Simulation summary

formula & space group & case & method & remark & result & measured \\
\hline
rock salt potassium fluoride & - & - & DFT-PBEsol & - & mean high-frequency relative permittivity 2.021; directionally averaged long-wavelength refractive index 1.421; ne − no 0.000 & electronic permittivity = 1.85 (square of refractive index), refractive index = 1.355 (extrapolated to infinite wavelength) \\
GaAl6NP6 & Cm & - & MACE-MPA-0 (machine-learned potential) & - & G_VRH 44.85 GPa; Hill-averaged Young's modulus 117.0 GPa; VRH Poisson's ratio 0.304; Vickers hardness HV from an empirical formula 6.772 GPa; longitudinal sound velocity vl (polycrystalline) 7.691 km/s; transverse wave speed cT in a polycrystalline solid 4.080 km/s & - \\
Al₆MnGe₂ & P6̄2m & - & DFT-r2SCAN & - & density of states within about 0.2 eV of the Fermi energy 0.290 states/eV per atom; G_VRH 51.79 GPa; Hill-averaged Young's modulus 131.5 GPa; elastic constant C11 175.3 GPa; elastic constant C12 75.89 GPa; elastic constant C13 56.56 GPa & - \\
TiZrWSe₆ & Cm & - & r2SCAN+rVV10 & - & mean distance d_avg of the 6 nearest atoms from the W site 2.567 Å & - \\
AuCd-type IrMo & - & - & DFT (LDA) & - & volume per atom 14.2 Å^3/atom & volume = 14.64 Å³/atom (diffraction) \\
Zn₂Be₂NaP₃ & R3̄m & R3̄m-type order, 100% pairs of dissimilar atoms & DFT (LDA) & doubtful: it includes the strain energy of another functional's geometry & formation energy from the elements -0.24 eV per atom & - \\
AlIn₃P₂Sb₂ & P3m1 & - & DFT-PBEsol & - & volume per atom 28.4 Å^3/atom & - \\
BiTeF & P3m1 & - & SevenNet-l3i5+D3(BJ) (machine-learned potential) & - & elastic constant C44 15.69 GPa; VRH Poisson's ratio 0.334 & - \\